At the HSE06 level, KSmSe2 (R-3m) (at 0.5 GPa) shows a net magnetic moment of 1.25 μB per atom. According to MS2, Ba2MgCdGa6 (#21) has a density of states within about 0.4 eV of the Fermi level of 0.341 states/eV per atom. According to r²SCAN+D3(BJ), TeSe7O18 (#146) has a formation energy of -0.66 eV per atom. At the r2SCAN level, Fr4Au4Se3S (#44) (at 4.5 GPa) shows a lattice constant a of 6.829 Å, a lattice constant b of 13.01 Å, a lattice constant c of 8.492 Å, a density of 8.581 g/cm³, a mean distance to the nearest neighbour of 2.751 Å and a shortest distance from Se to its first shell of neighbours of 2.424 Å. At the HSE06 level, InScAu2Si2 (#187) shows a formation energy of -0.42 eV per atom. According to WC, Mg6HfO8 (#225) has a hole mass (harmonic mean over directions) of 1.859 m_e. According to r2SCAN, HfO2 (Pca21) (remark: without LO-TO splitting) has a highest zone-center phonon frequency of 742 cm⁻¹. When HfO2 (P21/c) is measured, the highest zone-centre phonon is 773 cm⁻¹ (Raman scattering). At the MACE-MPA-0 (machine-learned potential) level, Mg3ZnS3Se (#156) shows a volume of 23.4 Å³ per atom. According to HSE06, ZnSiSb2 (#122) has a lattice constant a of 6.080 Å, a lattice constant c of 11.94 Å, a density of 5.071 g/cm³, a mean distance to the nearest neighbour of 2.603 Å, a shortest distance from Zn to its first shell of neighbours of 2.645 Å and a longest distance from Zn to its first shell of neighbours of 2.645 Å. According to MS2, lithium thiogallate (#122) (on the lattice of LiAlS2) has a computed band gap of 3.67 eV. In the lab, LiGaS2 (Pna21) shows an optical gap of 4.02 eV (at 80 K, from a Tauc plot of absorption, on a single crystal). According to HSEsol, TiTa3Si2 (#42) (+0.5% biaxial strain in the (001) plane) has a density of states within about 0.2 eV of the Fermi level of 0.445 states/eV per atom, an energy relative to the unstrained cell of 1.079 meV/atom and a mean in-plane stress, positive in tension of 2.253 GPa. According to HSE06, BaSrO2 (#123) has a computed smallest direct gap of 3.591 eV. At the r2SCAN level, Ca2HfTaSb4 (#10) shows a density of states within about 0.2 eV of the Fermi level of 0.451 states/eV per atom. At the GAM level, CuAgIn2S4 (I-4) shows a volume of 24.5 Å³ per atom. According to PBEsol+D3(BJ), Si5GeSn4 (#119) has a bulk modulus of 68 GPa. At the PBEsol level, RbH (R3m) (on the lattice of CsH) (remark: without LO-TO splitting) shows a highest zone-center phonon frequency of 654 cm⁻¹. At the r2SCAN level, CdZn3SeTe3 (#38) (+1% biaxial strain in the (010) plane) shows a longest distance from Cd to its first shell of neighbours of 2.818 Å and a strain normal to the (010) plane of -0.743 %. At the r2SCAN level, CrRh2Sn (#139) (+1% uniaxial strain along [110]) shows a density of states within about 0.4 eV of the Fermi level of 0.528 states/eV per atom, a highest zone-centre vibration of the computed cell of 242.9 cm⁻¹, a largest spin moment on one atom of 3.246 μB, an energy relative to the unstrained cell of 1.133 meV/atom and a uniaxial stress, positive in tension of 2.126 GPa. According to CHGNet 0.3.0 (machine-learned potential), ScFeO3 (Amm2) (remark: not the ground state) has a volume of 13.4 Å³ per atom. At the LDA level, YMoN3 (#11) shows a formation energy of -1.27 eV per atom. According to optB86b-vdW, niobium monoboride (#11) has a density of states within about 0.4 eV of the Fermi level of 0.249 states/eV per atom. At the r2SCAN level, alpha-copper indium diselenide shows a lattice constant a of 5.803 Å, a lattice constant c of 11.67 Å, a density of 5.683 g/cm³, a mean distance to the nearest neighbour of 2.472 Å, a shortest distance from In to its first shell of neighbours of 2.621 Å and a longest distance from In to its first shell of neighbours of 2.621 Å. As measured, CuInSe2 (I-42d) has a = 5.79, c = 11.62 Å (chalcopyrite) and a density of 5.77 g/cm³ (chalcopyrite). According to r²SCAN+SOC, SrPtGa3 (#107) has a volume of 20.4 Å³ per atom. According to N12, Pb3Sn3S4Se2 (#156) (+2% uniaxial strain along [0001], other dimensions held) has an energy relative to the unstrained cell of 0.882 meV/atom and a uniaxial stress, positive in tension of 0.751 GPa. According to SevenNet-l3i5+D3(BJ) (machine-learned potential), Li2TiCl6 (#148) has a formation energy of -1.80 eV per atom. According to HISS, Hg4MgZnSeTe5 (#8) has a hole mass (harmonic mean over directions) of 0.162 m_e and an energy of mixing from Hg4Zn2SeTe5 and Hg4Mg2SeTe5 in the Cm structure of -10.85 meV/atom. At the r2SCAN level, BeZnPbTe3 (#9) (on the lattice of BeZnCdTe3) (remark: without LO-TO splitting) shows a highest zone-center phonon frequency of 487 cm⁻¹. At the PBEsol level, MgCu2HfTe4 (I-42m) (-3% biaxial strain in the (001) plane, other dimensions held) (remark: doubtful) shows a mean electronic relative permittivity of 10.70 and a long-wavelength refractive index (mean over directions) of 3.271. According to r2SCAN, Ti2HgIBr3 (Cm) has a density of 5.189 g/cm³, a mean distance to the nearest neighbour of 2.764 Å, a lattice constant a of 19.27 Å, a lattice constant b of 3.515 Å, a lattice constant c of 6.278 Å and a β of the conventional cell of 93.79 °. At the HLE17 level, CaZrIr2 (#123) (remark: doubtful) shows a density of states within about 0.2 eV of the Fermi level of 0.385 states/eV per atom and a mean Fermi velocity of 4.720 10⁵ m/s. According to TASK, K2HfBrI5 (#107) has a computed band gap of 3.04 eV. At the r2SCAN level, BaCu2GeSe4 (#23) (+1.5% biaxial strain in the (001) plane, other dimensions held) shows a lowest optical phonon at the zone centre (negative if imaginary) of 19.31 cm⁻¹.